Calculated properties

Q: What does PBE give for CuInO2 in P4mm?
A: The lattice constant a is 4.012 Å, the lattice constant c is 3.319 Å, the density is 6.539 g/cm³ and the mean distance to the nearest neighbour is 2.077 Å.

Q: What does PBEsol+SOC give for Cd3ZnSe4 in Pm (at 8 GPa)?
A: The computed smallest direct gap is 0.706 eV.

Task: estimate the PBEsol result for tetramanganese nitride in Pm-3m (remark: doubtful).
Answer: lattice constant a 3.689 Å, density 7.732 g/cm³ and mean distance to the nearest neighbour 1.997 Å
When Mn4N (Pm-3m) is measured, a = 3.86 Å (ε, face-centered cubic) and the density is 6.76 g/cm³ (X-ray).

Q: What does rVV10 give for KLaNBr in R3m (remark: doubtful: it includes the strain energy of another functional's geometry)?
A: The formation energy is -1.51 eV per atom.

Q: What does PBEsol give for sodium lanthanum titanate in I-42m?
A: The computed smallest direct gap is 2.108 eV.

Task: estimate the PBE+D3(BJ) result for 1T-platinum diselenide in P-3m1.
Answer: volume 19.8 Å³ per atom
Experimentally, it has a volume of 20.18 Å³/atom (diffraction).

Q: What does MACE-MPA-0 (machine-learned potential) give for Ga2NAs in P-4m2 (remark: doubtful: it relaxed to a cell whose proportions differ from the given one's by over 8%)?
A: The formation energy is -0.14 eV per atom.

Task: estimate the LDA result for FeCo in Pm-3m (on the lattice of FePd).
Answer: largest spin moment on one atom 2.876 μB
Measurements on unstrained Fe0.5Co0.5 (alloy) find an ordered moment of 2.9 μB (for Fe, neutron diffraction).

Q: What does rev-vdW-DF2 give for wurtz-stannite Li2CdSnS4?
A: The mean electron effective mass is 0.26 electron masses.

Q: What does PBE give for Zn3SSeTe in P3m1?
A: The formation energy is -0.62 eV per atom.

Q: What does MACE-MPA-0 (machine-learned potential) give for TiCu2Al in P4/mmm (remark: doubtful: it relaxed to a cell whose proportions differ from the given one's by over 8%)?
A: The elastic constant C44 is 74.44 GPa, the Poisson's ratio (Hill average) is 0.296, the longitudinal speed of sound in a polycrystal is 5.693 km/s, the transverse speed of sound in a polycrystal is 3.066 km/s and the elastic Debye temperature is 421.6 K.

Q: What does PBE+U give for SrCuVF7 in C2?
A: The lattice constant a is 10.53 Å, the lattice constant b is 9.572 Å, the lattice constant c is 5.837 Å and the β of the conventional cell is 115.5 °.

Q: What does HSE06 give for a sheet of GeSe?
A: The ionization potential is 4.44 eV.

Task: estimate the PBE result for Cu2PbTiSe4 in I-4.
Answer: density 5.627 g/cm³, mean distance to the nearest neighbour 2.508 Å, lattice constant a 5.898 Å, lattice constant c 11.84 Å and mean distance from the Ti site to its 4 nearest neighbours 2.441 Å

Task: estimate the PBE result for RuCoPd2Si8 in P2/m (at 2.5 GPa).
Answer: lattice constant a 6.933 Å, lattice constant b 3.889 Å, lattice constant c 7.031 Å, density 5.582 g/cm³ and mean distance to the nearest neighbour 2.361 Å

Task: estimate the PBEsol result for VNbO4 in Cmmm.
Answer: volume 10.8 Å³ per atom

Task: estimate the PBEsol result for ScInGa2O6 in P3m1 (+1% biaxial strain in the (0001) plane, other dimensions held).
Answer: mean electron effective mass 0.23 electron masses

Q: What does PET-OMAD-S (machine-learned potential) give for Na2HgCl3 in P-3m1?
A: The bulk modulus is 29 GPa.

Q: What does PBE+D4 give for bromide of Millon's base in R3m (at 2 GPa)?
A: The volume is 23.4 Å³ per atom.

Task: estimate the PBEsol result for wurtzite ZnTe in P63mc (+3% biaxial strain in the (0001) plane) (remark: doubtful).
Answer: static dielectric constant 11.8
As measured, unstrained ZnTe (cubic, F-43m) has a static permittivity of 10.4 (300 K).

Q: What does r2SCAN give for Al3NSb2 in P3m1?
A: The formation energy is -0.08 eV per atom.

Task: estimate the LDA result for yttrium monosulfide in Fm-3m (on the lattice of ScS).
Answer: computed band gap 0.00 eV
In the lab, unstrained YS (Fm-3m) shows a band gap of 0 eV (a metal, no gap).

Q: What does WC give for LaH2F in P6/mmm (-2% uniaxial strain along [11-20])?
A: The energy relative to the unstrained cell is 2.113 meV/atom and the uniaxial stress, positive in tension is -2.050 GPa.

Q: What does BLYP give for Ti2NbVN4 in R3m (+3% biaxial strain in the (10-10) plane, other dimensions held)?
A: The density of states within about 0.2 eV of the Fermi level is 0.558 states/eV per atom.